First-principles data

HfZrN2Cl2, neutral Hf vacancy in a sheet, 24-atom host supercell | PBEsol (remark: doubtful) | work function Φ: 6.62 eV
PdAuSn2 [P-3m1, No. 164], (11-20) facet, d_slab = 8.3 Å | PBEsol | work function Φ: 4.55 eV
Mg2GeHfO6 [R3, No. 146], Bi-for-Hf substitution, substituted fraction x = 1/4 | optB86b-vdW | total magnetization of the cell: 0.998 μ_B | largest local magnetic moment (spin contribution): 0.164 μ_B
NiAg3 [Pm-3m], (111) surface, 4.6 Å film | EAM (force field) | specific surface energy: 1.01 J/m2
wurtzite ZnO [P63mc] | PBEsol | cell volume per atom: 11.8 Å^3/atom [measured: volume = 11.90 Å³/atom (298 K, diffraction)]
karrooite (MgTi2O5) [Cmcm, No. 63] | PBEsol | theoretical minimum vertical band gap: 2.846 eV [measured: band gap = 3.6 eV (298 K)]
YAgTe2 [P-42_1m, No. 113], (100) facet, d_slab = 6.9 Å | HSE06@PBE | theoretical band-gap energy: 2.08 eV
fluorite-type CoSi2 [Fm-3m], (111) surface, 18.6 Å film | LDA (VWN) (remark: doubtful: it includes the strain energy of another functional's geometry) | specific surface energy: 1.82 J/m2
WP [P-6m2, No. 187], neutral W vacancy, 36-atom host supercell | PBE | density of states within about 0.4 eV of the Fermi energy: 0.404 states/eV per atom
Ta2Nb2As3P [P1, No. 1] | PBE | cell volume per atom: 17.2 Å^3/atom
Hf2TaNb2N5 [Imm2, No. 44] | SevenNet-0 (machine-learned potential) | cell volume per atom: 11.3 Å^3/atom
Hf4PtS8TeSe, 2D sheet | RPBE | ionization energy: 5.18 eV
Sb2SeTe2 [Cm, No. 8], 2D sheet, 2L | rev-vdW-DF2 | ⟨dNN⟩: 2.953 Å | z_max − z_min of the atomic positions: 17.37 Å | average interlayer spacing: 10.01 Å
PtS2 [P-3m1, No. 164], 2D sheet, 1-layer-thick film | LDA | cleavage energy: 0.34 J/m2
SnGeO4 [P-3m1], neutral Sn vacancy, 24-atom cell | rVV10 | average nearest-neighbor outward relaxation at the defect site: -0.008 Å | largest displacement magnitude among host-lattice atoms: 0.469 Å
LaMnSi2 [Cmcm, No. 63], neutral Si vacancy (3-fold site), vs. pure elements, 32 atoms/cell | PET-OMat-S (machine-learned potential) | E_form: 0.92 eV
CuSn4 [Ccce], (110) surface, 8.5 Å film | PBEsol | theoretical band-gap energy: 0.00 eV
ordered GaSe0.625S0.375, neutral Ga vacancy (site 1 of 8) in a sheet, 32-atom host supercell | r²SCAN+D3(BJ) (remark: doubtful) | work function Φ: 6.19 eV
ZrPtSi2 [Pmn2_1, No. 31] | PBEsol | formation enthalpy: -0.79 eV per atom
ordered GaTe0.5S0.5 [P-6m2, No. 187], neutral Ga on the S site, 32-atom supercell, +1.5% in-plane biaxial strain, (0001)-oriented in the ordered crystal's frame | PBE+D3(BJ) | average nearest-neighbor outward relaxation at the defect site: 0.022 Å | largest displacement magnitude among host-lattice atoms: 0.125 Å
ordered Ga0.5Al0.5N [P3m1, No. 156], Sn-for-Ga substitution (site 2 of 2), substituted fraction x = 1/8 | PBEsol | theoretical maximum gap around the Fermi energy: 2.125 eV | theoretical E_LUMO − E_HOMO: 0.000 eV
W2Mo [Fmmm], (010) surface, 8.9 Å film | PBE | density of states within about 0.2 eV of the Fermi energy: 0.839 states/eV per atom
GaBi [P4/nmm, No. 129], (001) facet, d_slab = 14.1 Å | PBE | work function Φ: 4.26 eV
PtNiGe2 [P21/m], (010) surface, 3.6 Å film | PBE | density of states within about 0.2 eV of the Fermi energy: 0.488 states/eV per atom
rock-salt SnAs | RPBE+D3 | density of states within about 0.2 eV of the Fermi energy: 0.312 states/eV per atom | average Fermi velocity: 14.99 10⁵ m/s
rock-salt YSb | r²SCAN | polycrystalline shear modulus in the Voigt-Reuss-Hill approximation: 40.48 GPa | aggregate Young's modulus Y (VRH): 100.2 GPa | elastic tensor component C11: 152.3 GPa | elastic tensor component C12: 19.55 GPa | elastic tensor component C44: 28.73 GPa | VRH Poisson's ratio: 0.238
SiO2 [I41/amd], (100) surface, 3.5 Å film | HSE06@PBE | theoretical minimum vertical band gap: 7.170 eV [measured: bulk SiO2 (P42/mnm): optical gap = 8.75 eV (single crystal, 290 K, optical absorption threshold)]
Th2Cd [I4/mcm] | r²SCAN | cell volume per atom: 29.8 Å^3/atom
ordered InSb0.25As0.75 [P-43m, No. 215] | PBE (remark: doubtful) | largest normal-mode wavenumber at the simulation cell's Brillouin-zone center: 192.3 1/cm
AlIn3P2Sb2 [Fmm2] | PBEsol | average distance between Al and its 4 nearest neighbours: 2.523 Å
RbYS2 [R-3m, No. 166] | MACE-MPA-0 (machine-learned potential) | cell volume per atom: 27.9 Å^3/atom [measured: volume = 26.95 Å³/atom (302 K, diffraction)]
ordered CdTe0.75Se0.25 [P-43m, No. 215], neutral Cd interstitial, 32-atom host supercell | vdW-DF-C09 (remark: doubtful) | total magnetization of the cell: 0.000 μ_B